First-principles data

[HSE06@PBE] monoclinic Li₂CO₃ in C2/m: calculated bandgap = 6.57 eV [observed: Li2CO3 (C2/c): optical gap = 7.5 eV (roughly, between 7.1 and 7.6 eV by the onset's assumed shape, at 295 K, by reflection electron energy loss spectroscopy)]
[DFT-LDA] (11-20) trigonal GaAlNP surface in P3m1, 6.9 Å thin film: calculated bandgap = 1.56 eV
[PBE+D3(BJ)] monoclinic HfVSe₄ in P2/m: calculated bandgap = 0.00 eV
[HSEsol] MgZnSe2 in R-3m: calculated bandgap = 1.17 eV
[SCAN] (010) orthorhombic GaAl₂PAs₂ surface in Imm2, 18.0 Å thin film: calculated bandgap = 1.32 eV
[HSE06@PBE] InGaP2 in Pmn21: calculated bandgap = 1.85 eV [observed: InGaP2 (phase not stated): band gap = 1.8 eV]
[PBE0] hexagonal Ga₂TeSe in P-6m2: calculated bandgap = 1.53 eV [observed: GaTe0.5Se0.5 (alloy, monoclinic, C2/m): band gap = 1.8 eV (nanostructure, photoluminescence)]
[HSE] zinc-blende AlP in F-43m: calculated bandgap = 2.26 eV [observed: band gap = 2.5 eV]
[DFT-LDA] (11-20) R8 Ge surface, hydrogen-terminated film, 17.5 Å thick: calculated bandgap = 0.00 eV
[r²SCAN] monoclinic Ir₃Pd₂Ni₃Si₄ in Pm: calculated bandgap = 0.00 eV
[GGA-PBEsol] BeZrB in P-6m2: calculated bandgap = 0.00 eV
[HSE06@PBE] (010) orthorhombic ZrGeO₄ surface in Cmmm, 6.7 Å thin film: calculated bandgap = 3.69 eV
[rev-vdW-DF2] (11-20) rhombohedral CuTiO₂ surface in R-3m, 8.7 Å thin film: calculated bandgap = 0.00 eV
[GGA-PBE] (11-20) rhombohedral RhPt surface in R-3m, 8.3 Å thin film: calculated bandgap = 0.00 eV
[GGA-PBE] MoTe2, sheet: calculated bandgap = 0.98 eV
[r²SCAN] orthorhombic VOCl in Pmmn (remark: doubtful: the gap is so narrow that the bands may be crossed or inverted): calculated bandgap = 0.13 eV [observed: band gap = 2.0 eV (orthorhombic layered oxyhalide (FeOCl type), optical absorption)]
[GGA-PBE] Zr₃SeS₅, 2D slab: calculated bandgap = 0.95 eV
[GGA-PBEsol] orthorhombic Ti₃ZrO₈ in Amm2: calculated bandgap = 2.79 eV
[HSE06@PBE] (010) orthorhombic PbSn₃O₈ surface in Cmmm, 10.3 Å thin film: calculated bandgap = 1.39 eV
[r²SCAN+rVV10] NbSiC2 in R3m, (11-20) surface, 9.6 Å film: calculated bandgap = 0.00 eV
[GW (G0W0 from PBE)] monoclinic WMo₃Se₄S₂Te₂ in Pm: calculated bandgap = 1.03 eV
[optB88-vdW] hexagonal TiO₂ in P6₃/mmc: calculated bandgap = 3.39 eV [observed: TiO2 (phase not stated): band gap = 3.0 eV (bulk)]
[HSE] CuTe2I in P21/c, (110) surface, 8.0 Å film (remark: doubtful: the step to a band edge, which was taken from another method's bands, may not hold here): calculated bandgap = 0.31 eV [observed: bulk CuTe2I (P21/c): optical gap = 1.2 eV (single crystal, 298 K, spectral reflectance)]
[HSE] vacancy-ordered double perovskite K₂HfCl₆: calculated bandgap = 5.41 eV